Simulation summary

With LDA, we obtain for a (11-20) film of LiPt (about 8 Å thick, with Ag for the outermost Li) a computed band gap E<sub>g</sub> of 0.00 eV.

Calculations on the (10-10) K<sub>2</sub>TiF<sub>6</sub> surface (space group P-3m1) (10.1 Å thick film) with GGA-PBE yield a computed band gap E<sub>g</sub> of 4.84 eV.

Calculations on the (100) Hf<sub>2</sub>GaSi surface (space group Pmn2<sub>1</sub>) (3.7 Å thick film) with GGA-PBEsol yield a computed band gap E<sub>g</sub> of 0.00 eV.

Calculations on 3C-GaP with HSE06@PBE yield a computed band gap E<sub>g</sub> of 2.25 eV. Measurements on it find a band gap of 2.26 eV (approximate).

With rVV10, we obtain for the (010) Ga<sub>3</sub>PAs<sub>2</sub> surface (space group Imm2) (17.8 Å thick film) a computed band gap E<sub>g</sub> of 0.90 eV.

With LDA, we obtain for the (110) monoclinic WP<sub>2</sub> surface (8.7 Å thick film) a computed band gap E<sub>g</sub> of 0.00 eV. Experiment gives bulk WP2 (Cmc21) a band gap of 0 eV (a metal, no gap).

Calculations on a two-dimensional crystal of BiI<sub>3</sub> with GGA-PBE yield a computed band gap E<sub>g</sub> of 2.57 eV.

Calculations on MgGe<sub>5</sub>O<sub>6</sub> (space group Pmm2) with rVV10 yield a computed band gap E<sub>g</sub> of 1.03 eV.

Calculations on the (110) TaWMo<sub>2</sub> surface (space group Fm-3m) (9.0 Å thick film) with GGA-PBE yield a computed band gap E<sub>g</sub> of 0.00 eV.

With HSE06@PBE, we obtain for a two-dimensional crystal of MoSeTe (space group P-3m1) (2-layer-thick film) a computed band gap E<sub>g</sub> of 1.44 eV.

With HSE03, we obtain for W<sub>2</sub>MoTeO<sub>12</sub> (space group P1) a computed band gap E<sub>g</sub> of 1.94 eV.

With GGA-PBE, we obtain for the (001) pseudobrookite Fe<sub>2</sub>TiO<sub>5</sub> surface (10.1 Å thick film) (remark: not the ground state) a computed band gap E<sub>g</sub> of 0.00 eV. Experimentally, Fe2TiO5 (Cmcm) has a band gap of 2.2 eV (n-type).